First-principles data

Task: estimate the HSE06+D3 result for barium titanium germanate (Cmm2).
Answer: total (electronic + ionic) dielectric constant 20.8

Experiment gives FeCO3 (R-3c) a static permittivity of 6.78 (siderite, natural mineral).
Q: What does PBE0 give for calcite-type iron(II) carbonate?
A: The total (electronic + ionic) dielectric constant is 7.8.

In the lab, MnFe2O4 (Fd-3m) shows a static permittivity of 15 (jacobsite, mineral, radio to microwave frequency).
Task: estimate the HSE06+D3 result for spinel manganous ferrite (Fd-3m) (remark: D3 may have made this false).
Answer: total (electronic + ionic) dielectric constant 17.1

Experimentally, KIO4 (I41/a) has a static permittivity of 5.09 (scheelite structure, polycrystal, 298 K).
Q: What does r²SCAN+D4 give for scheelite-type potassium metaperiodate?
A: The total (electronic + ionic) dielectric constant is 5.7.

Experiment gives BeAl2O4 (Pnma) a static permittivity of 8.93 (chrysoberyl).
Q: What does r²SCAN+D4 give for BeAl2O4 (Pnma)?
A: The total (electronic + ionic) dielectric constant is 8.7.

Task: estimate the r²SCAN+D4, with HSE06's ε∞ result for BaFeF4 (Cmc21).
Answer: total (electronic + ionic) dielectric constant 10.3

Experimentally, BaF2 (Fm-3m) has a static permittivity of 7.35 (single crystal, 300 K, at 7.9 GHz).
Q: What does PBE+D3 give for fluorite-type barium difluoride?
A: The total (electronic + ionic) dielectric constant is 8.6.

Measurements on PrAlO3 (R-3c) find a static permittivity of 25 (approximate).
Task: estimate the r²SCAN+rVV10 result for rhombohedral perovskite praseodymium orthoaluminate.
Answer: total (electronic + ionic) dielectric constant 22.7

Experiment gives BaSe (Fm-3m) a static permittivity of 10.7.
Task: estimate the revPBE result for rock-salt BaSe (Fm-3m).
Answer: total (electronic + ionic) dielectric constant 15.1

In experiments on NdAlO3 (R-3c), the static permittivity is 22.3 (perovskite, at microwave frequency).
Q: What does HSE06+D3 give for rhombohedral neodymium aluminum oxide?
A: The total (electronic + ionic) dielectric constant is 21.2.

Task: estimate the r²SCAN+D4, with HSE06's ε∞ result for Cu3CdTi4O12 (Im-3).
Answer: total (electronic + ionic) dielectric constant 173.0

In experiments on CdIn2S4 (Fd-3m), the static permittivity is 17.
Q: What does HSE06+D3 give for CdIn2S4 (Fd-3m)?
A: The total (electronic + ionic) dielectric constant is 11.7.